Formula & Space group & Case & Functional & Remark & Result & observed \\
\hline
Al2 As3 Ga2 Sb1 & Amm2, orthorhombic & +0.75% [010] uniaxial strain & PBEsol & - & unit cell dimension a 4.091 Å; unit-cell edge length b 8.252 Å; c 11.53 Å; calculated density 4.607 g cm⁻³; mean nearest-neighbour (NN) spacing 2.484 Å; shortest Sb–neighbor distance in the first coordination shell 2.586 Å & - \\
Pb2TiZrO6 & P4/mmm & - & PBEsol & - & calculated density 8.176 g cm⁻³; mean nearest-neighbour (NN) spacing 2.140 Å; unit cell dimension a 4.055 Å; c 8.024 Å; mean distance between the zirconium site and the 6 closest atoms 2.054 Å & - \\
InAlPAs & R3m & - & GLLB-SC & - & theoretical band gap Eg 1.50 eV & - \\
Co1 La2 S6 Ti1 & P4/mmm, tetragonal & - & PBEsol & - & average volume per atom 18.8 Å³ per atom & - \\
L10 NiCu & P4/mmm & - & PBE & doubtful: it includes the strain energy of another functional's geometry & formation enthalpy 0.07 eV/atom & - \\
half-Heusler LuPtBi & - & - & MACE-MPA-0 (machine-learned potential) & - & isotropic aggregate VP 3.350 km/s; vt (polycrystal) 1.552 km/s; θD from elastic constants 179.4 K & Debye temperature 190 K (cubic half-Heusler, calorimetric, specific heat) \\
Ta2 Ti1 & Fd3̄m, cubic & - & r²SCAN & doubtful & lowest optical phonon frequency at Γ (imaginary shown as negative) -33.61 1/cm & - \\
Ca7 Ge13 Ni4 & P4/m, tetragonal & - & PBE & - & average volume per atom 19.5 Å³ per atom & - \\
TaNbMoP3 & R3 & - & SevenNet-0 (machine-learned potential) & without LO-TO splitting & top zone-centre optical mode 300 1/cm & - \\
Ba1 O6 Sr1 Zr2 & Pmm2, orthorhombic & (001) biaxial strain, ε = +0.75% & PBE & - & average electron effective mass 0.58 m_0 & - \\
In2GaAl2P5 & Cm & - & PET-MAD-S 1.6 (machine-learned potential) & - & formation enthalpy -0.54 eV/atom & - \\
Co1 Fe2 & I4/mmm, tetragonal & - & r²SCAN & not the ground state & near-Fermi-level density of states (DOS, window half-width ≈ 0.2 eV) 0.884 states/eV per atom; mean carrier speed at the Fermi energy 3.558 10⁵ m/s; spin polarisation in the vicinity of the Fermi level -72.18 %; maximum local spin moment 2.704 Bohr magnetons & - \\